First-principles data

At the DFT (PBE) level, Ag3In3Sn2 (space group Pmm2) shows an electronic DOS in a window of about ±0.2 eV centered on the Fermi energy of 0.375 states/eV per atom.
According to DFT (PBEsol), Bi2Fe3Cr3 (space group P-6m2) has an electronic DOS in a window of about ±0.2 eV centered on the Fermi energy of 0.971 states/eV per atom, an electron spin polarization in an energy window around EF of -22.76 % and a largest single-site spin moment (m_max) of 2.329 μ_B.
According to DFT (PBEsol), hcp Ta (space group P63/mmc) has an electronic DOS in a window of about ±0.2 eV centered on the Fermi energy of 1.238 states/eV per atom.
According to DFT (PBEsol), CrPbO3 (space group Pm-3m) (remark: not the ground state) has an electronic DOS in a window of about ±0.2 eV centered on the Fermi energy of 0.602 states/eV per atom, an electron spin polarization in an energy window around EF of 99.87 % and a largest single-site spin moment (m_max) of 1.836 μ_B. Measurements on it find an ordered moment of 1.9 μB (for Cr, neutron diffraction).
At the DFT (LDA) level, CoPt2NiGe4 (space group Pm) shows an electronic DOS in a window of about ±0.2 eV centered on the Fermi energy of 0.385 states/eV per atom.
At the revPBE level, NaYBi6 (space group P4/mmm) (-3% biaxial strain in the (001) plane) shows an electronic DOS in a window of about ±0.2 eV centered on the Fermi energy of 0.507 states/eV per atom and an average in-plane normal stress (+ tensile, − compressive) of -0.159 GPa.
According to RPBE, ordered Nb0.5Ta0.5CrN (space group P4mm) (remark: doubtful: the average over energy may be far from the value at the Fermi level itself, and can even change the other way) has an electronic DOS in a window of about ±0.2 eV centered on the Fermi energy of 0.364 states/eV per atom.
According to r2SCAN+rVV10, Ge2Si3C3Sn2 (space group R3m) (remark: doubtful: the k-mesh, or the interpolation on it, may be too coarse) has an electronic DOS in a window of about ±0.2 eV centered on the Fermi energy of 0.072 states/eV per atom.